vdW-DF-C09 predicts that Pt3Ni2CuAl6 [Cmmm, #65] has a volume of 13.5 Å³/atom.
DFT (LDA) gives α-YC2 (-1% uniaxial strain along [110]) a volume of 12.9 Å³/atom. Measurements on unstrained YC2 (I4/mmm) find a volume of 13.95 Å³/atom (diffraction).
PET-OMAD-S (machine-learned potential) predicts that Hf3TiRh4Si4 [P-1] has a shear modulus (Hill average) of 85.61 GPa, a Young's modulus (Hill average) of 221.7 GPa, a highest zone-centre vibration of the computed cell of 400.6 cm⁻¹, an energy relative to the Pm order of 0.837 meV/atom, a Poisson's ratio (Hill average) of 0.295 and a longitudinal speed of sound in a polycrystal of 5.384 km/s.
DFT-PBEsol predicts that Rb2KNbO4 [I-42m] has a formation energy of -2.19 eV/atom.
DFT (LDA) gives LiS [P6_3/mmc, #194] an electron effective mass of 0.48 m_e.
DFT-PBEsol predicts that NiSe2 [Pa-3, #205] has a Poisson's ratio (Hill average) of 0.306, a longitudinal speed of sound in a polycrystal of 4.914 km/s, a transverse speed of sound in a polycrystal of 2.598 km/s and an elastic Debye temperature of 339.5 K. In the lab, it shows a Debye temperature of 297 K (calorimetric, near 0 K, from T^3 law).
PET-OMat-S (machine-learned potential) gives Ru3Rh2Co7 [P3m1, #156] an elastic constant C44 of 96.93 GPa, a Poisson's ratio (Hill average) of 0.252, a longitudinal speed of sound in a polycrystal of 5.723 km/s, a transverse speed of sound in a polycrystal of 3.295 km/s and an elastic Debye temperature of 472.0 K.
PET-OMat-S (machine-learned potential) predicts that CaCoC [P4/nmm] has a lowest optical phonon at the zone centre (negative if imaginary) of 123.5 cm⁻¹.
MS-PBEl predicts that KInO2 [R-3m] has a volume of 15.1 Å³/atom.
hybrid DFT (HSE06) gives MgBeMn2Te4 [Cm, #8] (+3% uniaxial strain along [010]) an electron effective mass of 0.72 m_e.
SevenNet-0 (machine-learned potential) predicts that Rh5PtNi4 [P3m1, #156] has a volume of 13.3 Å³/atom.
PBEsol+D3(BJ) predicts that SrAgSb [P-6m2, #187] has a volume of 26.0 Å³/atom. Experiment gives SrAgSb (P63/mmc) a volume of 27.93 Å³/atom (diffraction).
MS0 predicts that Ba2InBiO6 [P4/mmm, #123] (P4/mmm order with 33% unlike pairs) has a calculated band gap of 0.00 eV.
DFT (r2SCAN) predicts that TiWCo9Cu [R3m, #160] (+1.5% uniaxial strain along [1-100], other dimensions held) (remark: doubtful) has a density of states within about 0.4 eV of the Fermi level of 0.819 states/eV per atom, a spin polarisation near the Fermi level of -63.06 %, a largest spin moment on one atom of 1.664 μB, an energy relative to the unstrained cell of 2.697 meV/atom and a uniaxial stress, positive in tension of 4.815 GPa.
DFT (r2SCAN) predicts that Ti2SSeTe2 [R3m] has a calculated band gap of 0.33 eV.
r2SCAN+D3(BJ)-ATM predicts that C9H7N5 [P-1, #2] (at 4.5 GPa) has a calculated band gap of 3.61 eV.
DFT (LDA) gives NiTi [P-3, #147] (+1% uniaxial strain along [0001]) a density of states within about 0.4 eV of the Fermi level of 1.217 states/eV per atom.
GW (G0W0 from r2SCAN) gives Cd3HgZnS5 [R3m, #160] a calculated smallest direct gap of 1.460 eV.
DFT (r2SCAN) predicts that In3Al2N2P3 [R3m, #160] has a lattice constant a of 3.791 Å, a lattice constant c of 46.45 Å, a density of 4.476 g/cm³ and a mean distance to the nearest neighbour of 2.215 Å.
DFT (r2SCAN) predicts that PdNi3GeSi3 [R3, #146] (-1% uniaxial strain along [11-20]) has a calculated band gap of 0.00 eV.
PBEsol+SOC predicts that Ti2Fe2Ir2SnAl [P-4m2, #115] has a magnetic moment of 0.13 μB/atom.
hybrid DFT (HSE06) predicts that Ba2RuPbS6 [P4/mmm, #123] (at 3 GPa) has a magnetic moment of 0.31 μB/atom.
DFT (r2SCAN) predicts that Li2SnTe3 [Cm, #8] (Cm order) (remark: doubtful) has an electron effective mass of 0.31 m_e.
DFT (LDA) gives Fe3Al [Fm-3m] (-1% biaxial strain in the (111) plane) a density of states within about 0.2 eV of the Fermi level of 1.237 states/eV per atom, a mean Fermi velocity of 1.545 10⁵ m/s, a spin polarisation near the Fermi level of 50.32 % and a largest spin moment on one atom of 2.120 μB. In the lab, unstrained Fe3Al (D03, Fm-3m) shows an ordered moment of 2.14 μB (for Fe, the other Fe site, not Fe1).
PBEsol+DMFT predicts that Heusler-type Mn3Si has a largest lasting moment of a d shell in the paramagnet of 2.677 μB and a largest instantaneous moment of a d shell of 3.037 μB.
MS-B86bl predicts that Hf6Sb2As [P-62m, #189] (remark: doubtful: it includes the strain energy of another functional's geometry) has a formation energy of -0.60 eV/atom.
PET-OMat-S (machine-learned potential) gives CoPt3Ni4 [Imm2, #44] a shear modulus (Hill average) of 86.32 GPa, a Young's modulus (Hill average) of 226.7 GPa, a Poisson's ratio (Hill average) of 0.313, a longitudinal speed of sound in a polycrystal of 4.704 km/s, a transverse speed of sound in a polycrystal of 2.455 km/s and an elastic Debye temperature of 350.2 K.
DFT (r2SCAN) predicts that LaYTa2O8 [C2] (-1% biaxial strain in the (001) plane) has a lattice constant a of 7.048 Å, a lattice constant b of 11.10 Å, a lattice constant c of 5.112 Å, a density of 7.693 g/cm³, a mean distance to the nearest neighbour of 1.977 Å and a shortest distance from Y to its first shell of neighbours of 2.299 Å.
DFT-PBEsol predicts that Au2AlGaO4 [R-3m, #166] has a formation energy of -1.57 eV/atom.
SevenNet-0 (machine-learned potential) gives ZrPtAu7 [Imm2, #44] a shear modulus (Hill average) of 11.80 GPa, a Young's modulus (Hill average) of 34.41 GPa, a Poisson's ratio (Hill average) of 0.458, a longitudinal speed of sound in a polycrystal of 2.983 km/s, a transverse speed of sound in a polycrystal of 0.835 km/s and an elastic Debye temperature of 107.9 K.
DFT (LDA) predicts that UNi2Ge2 [I4/mmm] (+3% biaxial strain in the (100) plane, other dimensions held) has a magnetic moment of 0.00 μB/atom.
DFT (r2SCAN) gives IrPd2Ge4 [P-1] (-2% uniaxial strain along [001]) a longest distance from Ge to its first shell of neighbours of 2.647 Å and a mean transverse strain of 0.956 %.